First-principles data

Ta<sub>2</sub>SnTe<sub>5</sub>Se [Cm, no. 8] by rVV10 → volume 29.5 Å³ per atom
GaInSb<sub>2</sub> [R3m, no. 160] by CHGNet 0.3.0 (machine-learned potential) → volume 33.1 Å³ per atom
Si<sub>2</sub>H<sub>2</sub>Cl<sub>4</sub> [P2<sub>1</sub>/c, no. 14], at 4 GPa by HSE06+D3 → volume 18.7 Å³ per atom
Al<sub>2</sub>Se<sub>3</sub>S<sub>2</sub> [Cm, no. 8], -2% uniaxial strain along [010] by HSE06 → volume 24.2 Å³ per atom
Mo<sub>3</sub>Si<sub>4</sub>C<sub>7</sub> [R3m, no. 160], at 7.5 GPa by r2SCAN → volume 11.0 Å³ per atom
SnSc<sub>3</sub> [Pm-3m, no. 221] by PBEsol → volume 21.9 Å³ per atom
Sn<sub>3</sub>Ge<sub>3</sub>STe<sub>5</sub> [Cm, no. 8] by PBEsol → volume 27.5 Å³ per atom
PbCdNa<sub>2</sub>O<sub>4</sub> [P2/m, no. 10] by r2SCAN → volume 13.2 Å³ per atom
A15 Nb3Sn [Pm-3n], -3% biaxial strain in the (110) plane by r2SCAN → volume 18.2 Å³ per atom [observed: unstrained Nb3Sn (Pm-3n): volume 18.33 Å³/atom (diffraction)]
TiAl3-type Pt<sub>3</sub>V, +0.75% biaxial strain in the (100) plane by MACE-MPA-0 (machine-learned potential) → volume 15.1 Å³ per atom [observed: unstrained Pt3V (I4/mmm): volume 14.58 Å³/atom (diffraction)]
FeSiAl [I4mm, no. 107] by PBEsol → volume 12.0 Å³ per atom
Hg<sub>3</sub>ZnSTe<sub>3</sub> [Pmm2, no. 25] by PBEsol → volume 30.2 Å³ per atom
SnZn<sub>3</sub>Cu<sub>12</sub> [P4/mmm, no. 123], at 4 GPa by r2SCAN → volume 12.2 Å³ per atom
Nb3Ir [Pm-3n], -1% uniaxial strain along [111] by r2SCAN → volume 17.0 Å³ per atom [observed: unstrained Nb3Ir (Pm-3n): volume 16.92 Å³/atom (diffraction)]
CsO<sub>4</sub>Cl [P4<sub>2</sub>/nmc, no. 137] by MACE-MPA-0 (machine-learned potential) → volume 21.9 Å³ per atom [observed: CsO4Cl (F-43m): volume 21.01 Å³/atom (diffraction)]
rhombohedral TaBiBa<sub>2</sub>O<sub>6</sub>, at 6 GPa by rSCAN → volume 15.1 Å³ per atom